Task: estimate the B3LYP result for Co1 Sb3 (No. 204).
Answer: cell parameter a 9.187 Å
Experimentally, Co1 Sb3 (Im-3) has a = 9.039 Å (skutterudite, 298 K).

Q: What does optB88-vdW give for D022 NbAl3?
A: The cell parameter a is 3.849 Å and the lattice constant c is 8.647 Å.
Measurements on NbAl3 (I4/mmm) find a = 3.841, c = 8.641 Å.

Q: What does optB88-vdW give for orthorhombic perovskite AgNbO3 (No. 57)?
A: The cell parameter a is 5.590 Å, the lattice constant b is 5.662 Å and the lattice constant c is 15.669 Å.
In the lab, AgNbO3 (Pbcm) shows a = 5.547, b = 5.604, c = 15.642 Å (polycrystal, 295 K, on the paper's own axes).

Task: estimate the PBE0 result for cotunnite-type BaI2.
Answer: cell parameter a 8.927 Å, lattice constant b 5.403 Å and lattice constant c 10.773 Å
When BaI2 (Pnma) is measured, a = 8.922, b = 5.304, c = 10.695 Å (quoted from Brackett et al., on the paper's own axes).

Task: estimate the B3LYP result for Bi1 La1 Pd1 (No. 216).
Answer: cell parameter a 7.030 Å
Experimentally, it has a = 6.82 Å.

Q: What does r2SCAN+D4 give for K3 Na1 Se8 Sn3 (No. 125)?
A: The cell parameter a is 8.153 Å and the lattice constant c is 13.742 Å.

Task: estimate the r2SCAN result for Bi2Mo3O12 (P21/c).
Answer: cell parameter a 7.709 Å, lattice constant b 11.463 Å, lattice constant c 11.951 Å and unit-cell angle β 114.61 degrees

Q: What does r2SCAN give for As1 I1 Se1 (No. 14)?
A: The cell parameter a is 9.276 Å, the lattice constant b is 4.240 Å, the lattice constant c is 13.483 Å and the unit-cell angle β is 132.20 degrees.

Task: estimate the HSE06+D3 result for F12 H24 N6 O12 S3 Sb4 (No. 143).
Answer: cell parameter a 16.992 Å and lattice constant c 7.475 Å
Experiment gives it a = 17.104, c = 7.543 Å (trigonal, single crystal, 298 K, X-ray diffraction).

Q: What does B3LYP give for 1:2 ordered perovskite Ba3MgTa2O9?
A: The cell parameter a is 5.831 Å and the lattice constant c is 7.166 Å.
In the lab, Ba3MgTa2O9 (P-3m1) shows a = 5.774, c = 7.094 Å (1:2 ordered hexagonal perovskite).

Q: What does PBE+D3 give for In6 S7 (No. 11)?
A: The cell parameter a is 9.105 Å, the lattice constant b is 3.893 Å, the lattice constant c is 17.109 Å and the unit-cell angle β is 101.69 degrees.
In the lab, it shows a = 9.09, b = 3.887 Å (crystal structure determination, on the paper's own axes).

Q: What does RPBE give for Cs1 Er1 Te3 Zn1 (No. 63)?
A: The cell parameter a is 4.495 Å, the lattice constant b is 17.930 Å and the lattice constant c is 11.868 Å.
When it is measured, a = 4.36, b = 16.706, c = 11.534 Å (153 K, diffraction, on the paper's own axes).

Q: What does rVV10 give for O12 P3 Rb1 Ti2 (No. 167)?
A: The cell parameter a is 8.407 Å and the lattice constant c is 23.879 Å.
In the lab, it shows a = 8.35, c = 23.43 Å (rhombohedral).

Task: estimate the revPBE+D3 result for B2 ZrCo (No. 221).
Answer: cell parameter a 3.143 Å
As measured, it has a = 3.196 Å (X-ray diffraction).

Q: What does AM05 give for zinc-blende ZnTe?
A: The cell parameter a is 6.094 Å.
Experimentally, it has a = 6.101 Å (powder, X-ray diffraction).

Q: What does RPBE give for full-Heusler Ni2TiSn?
A: The cell parameter a is 6.177 Å.
In the lab, Ni2TiSn (Fm-3m) shows a = 6.089 Å (diffraction).

Task: estimate the SCAN result for FeB-type HfSi.
Answer: cell parameter a 6.852 Å, lattice constant b 3.745 Å and lattice constant c 5.212 Å
Experimentally, it has a = 6.889, b = 3.772, c = 5.223 Å (diffraction, on the paper's own axes).

Task: estimate the LAK result for O4 Si1 Zn2 (No. 148).
Answer: cell parameter a 14.028 Å and lattice constant c 9.370 Å
Measurements on it find a = 13.94, c = 9.309 Å (willemite, phenacite type).

Q: What does r2SCAN give for orthorhombic NaBF4?
A: The cell parameter a is 6.763 Å, the lattice constant b is 6.060 Å and the lattice constant c is 6.755 Å.
In the lab, it shows a = 6.842, b = 6.272, c = 6.795 Å (293 K, synchrotron powder XRD, on the paper's own axes).

Task: estimate the optB86b-vdW result for Ba3 P4 S16 Tb2 (No. 60).
Answer: cell parameter a 19.041 Å, lattice constant b 10.231 Å and lattice constant c 12.601 Å
Experimentally, it has a = 19.113, b = 10.261, c = 12.616 Å (293 K, diffraction, on the paper's own axes).

Task: estimate the RPBE result for rock-salt LaSb (No. 225).
Answer: cell parameter a 6.612 Å
In experiments on LaSb (Fm-3m), a = 6.488 Å (NaCl type).

Task: estimate the rev-vdW-DF2 result for heazlewoodite (Ni3S2).
Answer: cell parameter a 5.703 Å and lattice constant c 7.066 Å
In experiments on it, a = 5.738, c = 7.126 Å (X-ray powder diffraction).

Task: estimate the revPBE result for alpha-KHF2 (I4/mcm).
Answer: cell parameter a 5.913 Å and lattice constant c 7.160 Å
As measured, KHF2 (I4/mcm) has a = 5.681, c = 6.824 Å (tetragonal).

Task: estimate the BEEF-vdW result for matlockite-type PbBrF.
Answer: cell parameter a 4.190 Å and lattice constant c 8.664 Å
In experiments on PbBrF (P4/nmm), a = 4.188, c = 7.605 Å (tetragonal).